ZrMoN [No. 129] / DFT-r2SCAN / root-mean-square Fermi velocity 5.75 10⁵ m/s / plasma frequency along a 5.14 eV / plasma frequency along b 5.14 eV / plasma frequency along c 4.69 eV
AuSeO3 [No. 2] / r²SCAN+rVV10 / lattice thermal conductivity in r2SCAN with dispersion forces at 300 K in the best direction 5.3 W/(m K)
BaSc2Si3O10 [No. 11] / DFT-r2SCAN / bulk modulus 118 GPa
Ag2HgSnTe4 [I-42m] / HSE06+D3 / calculated least direct gap 0.38 eV / calculated band gap with spin-orbit coupling 0.13 eV / density 6.75 g/cm³ / energy above competing phases 47 meV/atom
Ag2CdSiSe2S2 [No. 7] / DFT-r2SCAN / net magnetic moment 0.00 μB/atom
In2SbAs [No. 122] / HSE06+D3 / calculated least direct gap 0.54 eV / density 5.86 g/cm³ / energy above competing phases 11 meV/atom; vs measured: InAs0.50Sb0.50 (alloy, zinc blende, F-43m): band gap = 0.11 eV (film, 5 K, magneto-infrared transmission)
ScMo2O6 [No. 14] / DFT-r2SCAN / density 5.42 g/cm³ / energy above competing phases 34 meV/atom / cohesive energy 6.17 eV/atom / states at Fermi level 0.29 per eV per atom
ScZr4N5 [I4/m], (001) surface / DFT-r2SCAN / work function 2.01 eV
Tm6Ni2Sn [Immm] / DFT-r2SCAN / volume 23.9 Å³/atom
Hf3C2N [Immm] / DFT-PBEsol / calculated band gap 0.00 eV
Ti2TaC3 [No. 164] / DFT-r2SCAN / ratio of the second-greatest to the greatest of the three principal plasma energies 0.95 / share of sunlight that a flat surface absorbs 50 % / transmittance of daylight through a film 10 nm thick 35 % / plasmonic quality −ε1/ε2 at 633 nm 0.00 / reflectance at 633 nm 35 % / contrast of the reflectance between polarisations at 633 nm 2 points
Gd2CI [No. 194] / DFT-r2SCAN / net magnetic moment 3.69 μB/atom